## W5Ge in #65
r²SCAN results
formation enthalpy: 0.2 eV atom⁻¹

## Ne in #225
HSE06+D3 results
conduction-band effective mass: 0.76 m0
expt.: Ne (solid, Fm-3m): electron mass 0.5 m_e (from Wannier series of Xe impurity, impurity exciton spectra)

## Cr in Im-3m, +0.5% biaxial strain in the (001) plane
r²SCAN results
calculated E_gap: 0.0 eV
expt.: unstrained Cr (Im-3m): band gap 0 eV (a metal, no gap)

## SrCuS2 in #63
r²SCAN results
formation enthalpy: -1.3 eV atom⁻¹

## 6H-SiC, [1-100], [11-20] shear strain component = +0.75%
r²SCAN results
calculated E_gap: 2.3 eV
expt.: unstrained SiC (6H, P63mc): band gap 3.03 eV (0 K, indirect)

## Pb4SnSTe4 in I4/mmm, -2.4% uniaxial strain along [001], other dimensions held
r²SCAN results
energy difference ΔE with respect to the unstrained lattice: 7.676 meV atom⁻¹
uniaxial stress (tension positive): -3.244 GPa

## MnFeCo4Ga2 in #160, R3m-type order, 75% pairs of dissimilar atoms
MACE-MPA-0 (machine-learned potential) results
transverse wave speed cT in a polycrystalline solid: 3.247 km s⁻¹
Debye temperature from elastic constants: 472.6 K

## Pb2Cd2SnS5 in #107, +1% biaxial strain in (110), no Poisson relaxation
HSE06 results
⟨dNN⟩: 2.663 angstrom
shortest Sn–X distance (X in the first shell): 2.613 angstrom
longest Sn–neighbour distance in the first coordination sphere: 3.700 angstrom

## NiAu2 in #65
r²SCAN results
remark: doubtful: two programs disagree under PBEsol
density of electronic states g(E) within roughly 0.2 eV on either side of the Fermi level: 0.972 states/eV per atom

## ScWN3 in #26
r²SCAN results
conduction-band effective mass: 0.59 m0

## YZrPt2 in #123
HSE06 results
density of electronic states g(E) within roughly 0.2 eV on either side of the Fermi level: 0.550 states/eV per atom
average electron speed at the Fermi level: 6.278 10⁵ m/s

## CoPt in P-3m1
PBEsol+SOC results
density of electronic states g(E) within roughly 0.2 eV on either side of the Fermi level: 0.777 states/eV per atom
max. atomic spin moment ms: 1.851 μ_B
magnitude of the largest atomic orbital magnetic moment: 0.086 μ_B
expt.: CoPt (CuAuI type, P4/mmm): ordered moment 1.6 μB (for Co, atomically ordered)

## gamma-MnS, at 3 GPa
GGA-PBEsol results
remark: not the ground state
mean atomic volume: 20 Å³ per atom
expt.: MnS (F-43m) at ambient pressure: volume 21.95 Å³/atom (diffraction)

## BiV2F9 in P321
HSE06 results
net spin moment: 0.3 μ_B/atom

## In3AlP3As in #156
GFN1-xTB (tight binding) results
mean atomic volume: 25 Å³ per atom

## Pt3Ag2Cu2 in #107
GGA-PBEsol results
formation enthalpy: 0.0 eV atom⁻¹